| formula | space group | system | method | remark | calculated direct gap E$_{g}$,dir [eV] | measured |
|---|---|---|---|---|---|---|
| LaInCu2O4 | P-3m1 | on the lattice of LaYCu2O4 | PBEsol | - | 0.354 | - |
| rock-salt SrO | Fm-3m | +2.25% uniaxial strain along [001] | PBEsol+SOC | - | 3.237 | SrO (Fm-3m): smallest direct gap = 5.79 eV (at X, at an unstated temperature, by optical measurements, on a single crystal) |
| AgIn$_{3}$P$_{2}$Te$_{2}$ | P$\bar{4}$m2 | - | HSE06 | - | 0.754 | - |
| ordered Cd$_{0.25}$Zn$_{0.75}$Se$_{0.5}$S$_{0.25}$Te$_{0.25}$ | Cm | - | vdW-DF3-opt1 | - | 0.709 | - |
| W2SO5 | P4mm | +1.5% biaxial strain in the (110) plane, other dimensions held | PBEsol | doubtful: it relaxed to a cell whose proportions differ from the given one's by over 8% | 0.582 | - |
| Ba$_{2}$PtH$_{4}$ | I4/mmm | cell parameters taken from Sr$_{2}$PtH$_{4}$ | HSE06 | - | 2.624 | - |
| MgTe | Pmmn | - | SCAN+rVV10 | - | 2.869 | MgTe (F-43m): band gap = 3.5 eV (quoted in the Experimental column of Table 1) |
| ordered Sn$_{0.5}$Ge$_{0.25}$Si$_{0.25}$ | C2 | ε = +2.4% along [100], all other strain components zero | HSE06 | doubtful | 0.380 | - |
| Cd$_{3}$Se$_{2}$Te | P3m1 | - | sX-LDA | - | 0.724 | - |
| AuGaTe$_{2}$ | P1 | +0.5% (001) biaxial strain | HSE06+D3(BJ) | - | 1.323 | - |
| NaAgF$_{2}$ | P2$_{1}$/m | +2% axial strain in the [100] direction | GW (G₀W₀@HSE06) | - | 4.640 | - |
| Ca$_{4}$PCl$_{5}$ | C2/m | ε = +2% along [100], all other strain components zero | HSE06 | - | 2.872 | - |